Computed values

| Formula | Space group | Case | Theory | Remark | Calculated bandgap [eV] | observed |
|---|---|---|---|---|---|---|
| β-trigermanium tetranitride | P6_3/m, no. 176 | biaxially strained by -1% in the (0001) plane | PBE0@PBE | - | 4.23 | - |
| Sn2HfGeSi2N8 | Cm | - | HSE06@PBE | - | 2.23 | - |
| ZnTe | P63mc | - | WC | - | 0.97 | ZnTe (phase not stated): band gap = 2.26 eV (300 K, direct; zincblende and wurtzite not distinguished) |
| orthorhombic intermetallic Cu2AuAg | Pmm2, no. 25 | biaxially strained by +0.5% in the (001) plane | DFT-PBEsol | - | 0.00 | - |
| tetragonal silver tetrafluoroaurate | I4/mcm, no. 140 | - | HSE06@PBE | - | 3.21 | - |
| monoclinic Cd4P6ICl | C2, no. 5 | +1.6% (010) biaxial strain, out-of-plane dimension fixed | PBE0@PBE | - | 2.49 | - |
| monoclinic ordered Zr0.5Ti0.5O2 | P2_1, no. 4 | - | DFT-HSE06 | - | 4.13 | Zr0.5Ti0.5O2 (alloy, Pbcn): band gap = 3.65 eV (diffuse reflectance at room temperature) |
| GST-124 | - | 2D form | DFT-PBE | - | 0.33 | - |
| tetragonal BaHfO2S | P4/mmm, no. 123 | - | LAK | - | 2.70 | - |
| monoclinic GeSiN2O | Cc, no. 9 | - | PBE0@PBE | - | 5.95 | - |
| Sc3InN4 | C2/m | - | DFT-HSE06 | - | 2.06 | - |
| platinum zirconium tin selenide (PtZrSnSe6) | - | 2D form | WC | - | 0.69 | - |
| wurtzite aluminium arsenide | P6_3mc, no. 186 | lattice parameters set to GaAs values | DFT-HSE06 | - | 2.43 | unstrained AlAs (F-43m): band gap = 2.17 eV (indirect, approximate) |
| tetragonal intermetallic CuInSn | I4mm, no. 107 | at 1 GPa | WC | - | 0.00 | - |
| wurtzite cadmium(II) telluride | P6_3mc, no. 186 | - | HSE06@PBE | - | 1.33 | CdTe (P63mc): band gap = 1.47 eV (film, UV-Vis absorption) |
| tetragonal bismuth orthovanadate | P4/nbm, no. 125 | - | DFT-r2SCAN | - | 1.57 | - |
| orthorhombic Ge2N2O | Cmc2_1, no. 36 | biaxially strained by +0.5% in the (001) plane | PBE0@PBE | - | 4.95 | - |
| tetragonal intermetallic MnRu3 | P4/mmm, no. 123 | lattice parameters set to MnNi3 values | DFT-PBEsol | - | 0.00 | - |
| rhombohedral chromium molybdenum carbide (CrMoC2) | R-3m, no. 166 | biaxially strained by +2% in the (0001) plane | DFT (LDA) | - | 0.00 | - |
| monoclinic Ge2Bi2Te5 | Cm, no. 8 | +2% (100) biaxial strain, out-of-plane dimension fixed | PBE0@PBE | doubtful: the step to a band edge, which was taken from another method's bands, may not hold here | 1.27 | - |
| rhombohedral ordered PbSe0.5Te0.5 | R-3m, no. 166 | - | DFT-PBE | - | 0.62 | PbSe0.5Te0.5 (alloy, Fm-3m): band gap = 0.3 eV (300 K, optical gap) |
| monoclinic indium aluminum gallium oxide (In2AlGaO6) | Cm, no. 8 | biaxially strained by -1.5% in the (100) plane | HSE06@PBE | - | 3.90 | - |
| tetragonal hafnium tin oxide (HfSn3O8) | I-42m, no. 121 | lattice parameters set to HfZr3O8 values | DFT-HSE06 | - | 3.39 | - |
| cubic ordered AlP0.25As0.75 | P-43m, no. 215 | - | HSE06+D3(BJ) | - | 2.03 | - |